Computed values

| compound | symmetry | functional | ΔH_f [eV per atom] | expt. |
|---|---|---|---|---|
| Zr4Pt2N | Fd-3m | r²SCAN | -1.31 | - |
| Tl2Y2US6 | C2/m | r2SCAN+rVV10 | -1.72 | - |
| Sc3Ru2IrAl3 | P-62m | r²SCAN | -0.73 | - |
| CaZn3Al2 | P6/mmm | r²SCAN | -0.20 | - |
| FrTl4F5 | C2/m | r²SCAN | -2.01 | - |
| Ni4Rh7Ir | P-1 | r²SCAN | 0.04 | - |
| InNb3S6 | P63/mcm | r²SCAN | -1.19 | - |
| (NH4)2Cd3(SO4)3(OH)2·2H2O | Cmc21 | r2SCAN+rVV10 | -1.20 | - |
| Rb2As3 | Fmmm | r2SCAN+rVV10 | -0.54 | - |
| Ca2Bi3 | Pnna | r2SCAN+rVV10 | -0.75 | - |
| ZrFeGe2 | P4/nmm | r²SCAN | -0.49 | - |
| C10H16Cu2I2NP | P-1 | r2SCAN+rVV10 | -0.13 | - |
| MgV6O15 | Cm | r2SCAN+U | -2.40 | - |
| TlMnUS3 | Cmcm | r²SCAN | -1.26 | - |
| Li6Zr2O7 | C2/c | r²SCAN | -2.78 | - |
| CoPd4Pt3 | C2/m | r²SCAN | -0.03 | - |
| YNi2Ge | P63/mmc | r²SCAN | -0.60 | - |
| Zr2MoIr | Fm-3m | r²SCAN | -0.55 | - |
| YTaO4 | P21/c | r²SCAN | -3.54 | YTaO4 (M' monoclinic, P2/c): formation enthalpy = -2067 kJ/mol (powder, 298 K, oxide melt solution calorimetry with literature oxide enthalpies) |
| Ag2NiO2 | C2/m | r²SCAN | -0.61 | - |
| Cs3PmTm2Te6 | C2/m | r2SCAN+rVV10 | -1.65 | - |
| Ba3Sn2 | P43212 | r²SCAN | -0.80 | - |
| Y2Sc3Pd4Si6 | Immm | r²SCAN | -0.96 | - |
| Ta6MoCr | I4/mmm | r²SCAN | -0.01 | - |